We ran DFT (LDA) on Sr$_{2}$ZnTe$_{2}$F$_{2}$ (P-4m2) and found that its modulus of rigidity (Hill average) is 28.86 GPa, its E$_{VRH}$ is 73.85 GPa, its elastic stiffness coefficient c$_{11}$ is 111.3 GPa, its elastic stiffness coefficient c$_{12}$ is 26.04 GPa and its elastic stiffness coefficient c$_{13}$ is 42.16 GPa.
We ran PET-OMat-S (machine-learned potential) on Sb$_{2}$InGaS$_{6}$ (R3) (remark: doubtful: the cell and its end members may not have kept one structure) and found that its formation energy referenced to the R3c phases of SbInS$_{3}$ and SbGaS$_{3}$ is 4.980 meV per atom.
When Rh$_{4}$Bi$_{4}$SeS$_{3}$ (R3) is calculated with DFT-PBEsol (remark: doubtful), the mean electronic dielectric constant ε$_{∞}$ is 30.57 and the directionally averaged long-wavelength refractive index is 5.529.
We ran DFT-HSE06 on Sn$_{2}$Zn$_{2}$S$_{2}$TeSe (Pm) and found that its calculated E$_{gap}$ is 1.32 eV.
When Cu2CdGeSe3Te (Cm) is calculated with DFT-HSE06, the electron band mass is 0.09 mₑ.
We ran GFN1-xTB (tight binding) on hcp Ag (P6$_{3}$/mmc) (-1% biaxial strain in the (11-20) plane) and found that its average volume per atom is 18.8 A^3/atom. In the lab, unstrained Ag (P63/mmc) shows a volume of 17.81 Å³/atom (diffraction).
When Ti$_{2}$Pd$_{3}$Ag (P4mm) is calculated with DFT-r2SCAN, the average volume per atom is 15.6 A^3/atom.
When HfPdIn (P6$_{3}$/mmc) is calculated with DFT-PBEsol, the min. optical phonon freq. at Γ (imag. as negative) is 72.54 cm-1, the ab-plane electron-phonon resistivity at room temperature is 51.79 micro-ohm cm, the phonon resistivity ρ$_{ph}$ parallel to c at room temperature is 13.05 micro-ohm cm, the EPC constant λ is 0.560 and the average distance an electron travels between collisions at room temperature is 4.625 nm.
When AuInGa$_{2}$ (P4/mmm) is calculated with DFT-HSE06 (remark: doubtful), the avg. Fermi velocity v$_{F}$ is 11.21 10⁵ m/s.
When Na2PdO3 (C2/m) is calculated with DFT-r2SCAN, the min. optical phonon freq. at Γ (imag. as negative) is 142.0 cm-1, the mean electronic dielectric constant ε$_{∞}$ is 5.567 and the directionally averaged long-wavelength refractive index is 2.359.
We ran DFT-r2SCAN on MnAu$_{5}$ (Cmmm) (remark: without LO-TO splitting) and found that its ω$_{max}$(Γ) is 165 cm-1.
We ran DFT-r2SCAN on Ca4Sc4Ga2O13 (I-42m) (remark: doubtful) and found that its directionally averaged hole effective mass (harmonic mean) is 6.522 mₑ.
We ran PET-OMAD-S (machine-learned potential) on Zn2GeSiN4 (Pm) and found that its E$_{form}$ is -0.45 eV/atom.
When Pd$_{2}$PtSn$_{4}$ (C2/m) is calculated with DFT-r2SCAN, the E$_{form}$ is -0.47 eV/atom.
We ran PET-OMat-S (machine-learned potential) on SnSiO$_{4}$ (I-4) (-1.2% uniaxial strain along [100]) and found that its elastic strain energy is 0.291 meV per atom and its uniaxial stress σ (positive in tension) is -0.430 GPa.
When Cs$_{4}$Ca$_{2}$MgZnAs$_{4}$ (I-42m) is calculated with SOGGA, the electron band mass is 0.17 mₑ.
We ran r2SCAN+SOC on Sn$_{9}$Si (I-4) and found that its average DOS within approximately ±0.4 eV of the Fermi level is 0.043 states/eV per atom.
We ran DFT (LDA) on NaInGeF$_{6}$ (P312) (remark: doubtful: it includes the strain energy of another functional's geometry) and found that its E$_{form}$ is -2.56 eV/atom.
We ran DFT-PBEsol on CsRb$_{2}$KH$_{4}$ (Cmmm) and found that its calculated minimum direct band gap is 2.392 eV.
We ran BEEF-vdW on MgHgZn2Se4 (P3m1) and found that its average volume per atom is 26.7 A^3/atom.
We ran DFT-r2SCAN on BaAs (P-6m2) (on the lattice of BaSb) and found that its nearest-neighbor distance averaged over all atoms is 3.116 Å and its first-shell ⟨d⟩ at the As site is 2.638 Å.
When LiZrIrSn (F-43m) is calculated with MS2, the electron band mass is 0.56 mₑ.
We ran GW (G0W0@HSE06) on CaMnF$_{6}$ (R-3m) and found that its calculated E$_{gap}$ is 7.67 eV.
When RbAlCl$_{6}$ (P1) is calculated with r2SCAN+D3(BJ)-ATM, the calculated E$_{gap}$ is 3.16 eV.